- Ti4AlN3 MAX phase, -2% biaxial strain in the (0001) plane: GGA-PBEsol (remark: without LO-TO splitting) highest zone-center phonon frequency 645 cm-1; vs experiment: unstrained Ti4AlN3 (P63/mmc): highest zone-centre phonon 592 cm⁻¹ (300 K, Raman scattering)
- MgZnSiO4 (space group I212121), +1.5% uniaxial strain along [010]: GGA-PBEsol energy relative to the unstrained cell 0.279 meV/atom, uniaxial stress, positive in tension 0.687 GPa
- Zr2NiAuIn (space group Cmmm), +3.6% shear strain between [001] and [010]: PET-OMat-S (machine-learned potential) energy relative to the unstrained cell 4.737 meV/atom, shear stress 2.202 GPa
- WHfCAl (space group R3m), on the lattice of WTiCAl: GGA-PBE lowest optical phonon at the zone centre (negative if imaginary) 130.8 cm⁻¹
- CrAl3 (space group Pm-3m): GGA-PBE net magnetic moment 0.65 μB/atom
- ordered Sn0.75Si0.25C (space group P-43m): GGA-PBEsol hole mass (harmonic mean over directions) 0.496 m_e
- CoFe (space group Pmm2), -3% biaxial strain in the (001) plane: GGA-PBEsol volume 10.5 Å³/atom; vs experiment: unstrained CoFe (Pm-3m): volume 11.66 Å³/atom (diffraction)
- InGaZnO4 (space group R3m), +2.4% biaxial strain in the (0001) plane, other dimensions held: GGA-PBE energy relative to the unstrained cell 14.38 meV/atom, mean in-plane stress, positive in tension 7.451 GPa
- Ta3MoO6 (space group R3): r²SCAN volume 11.3 Å³/atom
- Zr2WVO8 (space group Cmmm), -1% biaxial strain in the (001) plane: HSE06 net magnetic moment 0.25 μB/atom
- HfFeSe (space group F-43m), +2.4% uniaxial strain along [111], other dimensions held: LDA (remark: doubtful: it includes the strain energy of another functional's geometry) energy relative to the unstrained cell 15.88 meV/atom
- TiW (space group Cmmm): LDA calculated band gap 0.00 eV
- RbAuO2 (space group Cmcm): GGA-PBEsol volume 21.4 Å³/atom; vs experiment: volume 20.89 Å³/atom (diffraction)
- RuCo6 (space group Cmcm): PET-OMat-S (machine-learned potential) volume 12.0 Å³/atom
- B2 HfCo (space group Pm-3m): SCAN (remark: not the ground state; doubtful) net magnetic moment 0.49 μB/atom
- tausonite (SrTiO3), -1% biaxial strain in the (111) plane: GGA-PBE (remark: without LO-TO splitting) highest zone-center phonon frequency 531 cm-1; vs experiment: unstrained SrTiO3 (cubic perovskite, Pm-3m): highest zone-centre phonon 546.1 cm⁻¹ (single crystal, 300 K, FTIR reflectivity)
- Pb7S4Se3 (space group R-3m): GGA-PBE bulk modulus 50 GPa
- MoRe (space group P3m1): GGA-PBE density of states within about 0.2 eV of the Fermi level 1.130 states/eV per atom, mean Fermi velocity 3.691 10⁵ m/s
- La7Pt3 (space group P63mc): GGA-PBE density of states within about 0.4 eV of the Fermi level 1.193 states/eV per atom
- GaS, ultrathin sheet, +1.6% uniaxial strain in its plane, at right angles to a shortest lattice vector, other dimensions held: HSE06@PBE calculated smallest direct gap 3.206 eV
- Hf3ZrS5Se3 (space group Cm), +1% biaxial strain in the (100) plane: r2SCAN+D3(BJ) volume 24.0 Å³/atom
- Ge2SiN4 (space group Pm), +1% uniaxial strain along [010]: LDA longest distance from N to its first shell of neighbours 1.857 Å, mean transverse strain -0.209 %
- MoSnSe4 (space group Imma): r²SCAN density of states within about 0.4 eV of the Fermi level 0.502 states/eV per atom
- MnFe2Co (space group C2/m), -2.4% uniaxial strain along [100]: GGA-PBE net magnetic moment 2.03 μB/atom
- CsAlOS (space group Pmm2): GGA-PBE formation energy -1.52 eV/atom
- Cs2Pb2Br5I (space group Cmmm), +1.6% biaxial strain in the (010) plane: PET-OMat-S (machine-learned potential) volume 46.1 Å³/atom
- Sr2ZrPbO6 (space group P4/mmm): GGA-PBE (remark: doubtful) hole mass (harmonic mean over directions) 0.845 m_e
- GaAl2N3 (space group P63mc): HSE06 calculated smallest direct gap 4.529 eV; vs experiment: GaAl2N3 (alloy, P63mc): band gap 4.87 eV (film, optical transmittance and reflectance)
- cubic K2SnBr6 (space group Fm-3m), -1% biaxial strain in the (110) plane: GGA-PBE density 3.555 g/cm³, mean distance to the nearest neighbour 2.900 Å, shortest distance from Sn to its first shell of neighbours 2.640 Å, longest distance from Sn to its first shell of neighbours 2.645 Å, strain normal to the (110) plane 0.833 %; vs experiment: unstrained K2SnBr6 (phase not stated): density 3.783 g/cm³
- Ga3AlSb4 (space group R3m), +2% uniaxial strain along [0001]: GGA-PBE calculated band gap 0.00 eV
- RhCo2Ni (space group P3m1): MACE-MPA-0 (machine-learned potential) elastic constant C44 77.45 GPa, Poisson's ratio (Hill average) 0.300, longitudinal speed of sound in a polycrystal 5.955 km/s, transverse speed of sound in a polycrystal 3.180 km/s, elastic Debye temperature 462.1 K
- GeSb2Te4, ultrathin sheet: PW91 electron affinity 4.25 eV